Calculated properties

DFT-r2SCAN run on UCo2P2 (P4/nmm) finished: average volume per atom = 13.9 Å^3/atom
r2SCAN+rVV10 run on Hf0.481Zr0.519Se2 (P-3m1), random alloy finished: average volume per atom = 25.4 Å^3/atom
DFT-r2SCAN run on CsTbP4O12 (P21) finished: average volume per atom = 15.2 Å^3/atom; vs experiment: volume = 15.16 Å³/atom (diffraction)
DFT-r2SCAN run on triclinic hafnium titanate (P-1, triclinic) finished: average volume per atom = 10.8 Å^3/atom
r2SCAN+U run on GdTi0.5Ga0.5O3 (Pnma), random alloy finished: average volume per atom = 11.6 Å^3/atom
r2SCAN+rVV10 run on orthorhombic ZrSnSe2S2 (Pmn21, orthorhombic) finished: average volume per atom = 25.0 Å^3/atom
DFT-r2SCAN run on Hf3Ge0.5Si1.5 (P4/mbm, tetragonal), chemically disordered alloy finished: average volume per atom = 18.1 Å^3/atom
r2SCAN+rVV10 run on orthorhombic GaSnON (Pca21, orthorhombic) finished: average volume per atom = 15.6 Å^3/atom
r2SCAN+rVV10 run on SnxSr1−xTe (x = 0.257) (Fm-3m, cubic), chemically disordered alloy finished: average volume per atom = 35.9 Å^3/atom
DFT-r2SCAN run on Ca(LuxAl1−x)2O4 (x = 0.375) (Pnma, orthorhombic), chemically disordered alloy finished: average volume per atom = 10.8 Å^3/atom
DFT-r2SCAN run on V0.75Lu0.25B2 (P6/mmm), random alloy finished: average volume per atom = 8.5 Å^3/atom
DFT-r2SCAN run on YVxAs1−xO4 (x = 0.5) (I41/amd, tetragonal), chemically disordered alloy finished: average volume per atom = 13.2 Å^3/atom
DFT-r2SCAN run on GaP1−xNx (x = 0.033) (P63mc, hexagonal), chemically disordered alloy finished: average volume per atom = 19.9 Å^3/atom
DFT-r2SCAN run on zinc orthosilicate phase II finished: average volume per atom = 11.3 Å^3/atom; vs experiment: Zn2SiO4 (R-3): volume = 12.46 Å³/atom (diffraction)
r2SCAN+rVV10 run on trigonal Sn5Te7 (tin telluride) (P-3m1, trigonal) finished: average volume per atom = 31.7 Å^3/atom
DFT-r2SCAN run on YSc2Ru (P4/mmm) finished: average volume per atom = 22.7 Å^3/atom
DFT-r2SCAN run on (YxSc1−x)2O3 (x = 0.25) (Ia-3, cubic), chemically disordered alloy finished: average volume per atom = 12.6 Å^3/atom
DFT-r2SCAN run on (InxAl1−x)2O3 (x = 0.896) (R-3c, rhombohedral), chemically disordered alloy finished: average volume per atom = 12.3 Å^3/atom
DFT-r2SCAN run on La3Ir0.5Sb0.5O7 (Cmcm), random alloy finished: average volume per atom = 14.8 Å^3/atom
r2SCAN+rVV10 run on PbxCd1−xSe (x = 0.629) (Fm-3m, cubic), chemically disordered alloy finished: average volume per atom = 26.6 Å^3/atom
DFT-r2SCAN run on ScxY1−xSe (x = 0.5) (Fm-3m, cubic), chemically disordered alloy finished: average volume per atom = 22.2 Å^3/atom
DFT-r2SCAN run on CrxZn1−xPt3 (x = 0.75) (Pm-3m, cubic), chemically disordered alloy finished: average volume per atom = 14.8 Å^3/atom
DFT-r2SCAN run on Fe3B0.75C0.25 (Pnma, orthorhombic), chemically disordered alloy finished: average volume per atom = 9.9 Å^3/atom
r2SCAN+rVV10 run on orthorhombic boron thiophosphate (I222, orthorhombic) finished: average volume per atom = 21.7 Å^3/atom; vs experiment: volume = 22.15 Å³/atom (diffraction)
r2SCAN+rVV10 run on PtxW1−xSe2 (x = 0.952) (P-3m1, trigonal), chemically disordered alloy finished: average volume per atom = 21.4 Å^3/atom
DFT-r2SCAN run on Zr5ZnSn0.667Sb2.333 (P63/mcm, hexagonal), chemically disordered alloy finished: average volume per atom = 21.0 Å^3/atom
r2SCAN+rVV10 run on SnH2F4 (Cc) finished: average volume per atom = 13.0 Å^3/atom
r2SCAN+U run on CrxRu1−xO2 (x = 0.25) (P42/mnm, tetragonal), chemically disordered alloy finished: average volume per atom = 10.4 Å^3/atom
r2SCAN+rVV10 run on ZnSn0.75Ge0.25As2 (I-42d), random alloy finished: average volume per atom = 24.3 Å^3/atom
r2SCAN+U run on Ni0.917Cu0.083Nb2O6 (Pbcn), random alloy finished: average volume per atom = 11.2 Å^3/atom
r2SCAN+rVV10 run on rhombohedral Bi2SnS4 (bismuth tin sulfide) (R-3m, rhombohedral) finished: average volume per atom = 25.6 Å^3/atom
r2SCAN+U+rVV10 run on SrMnI4 (C2/m) finished: average volume per atom = 39.7 Å^3/atom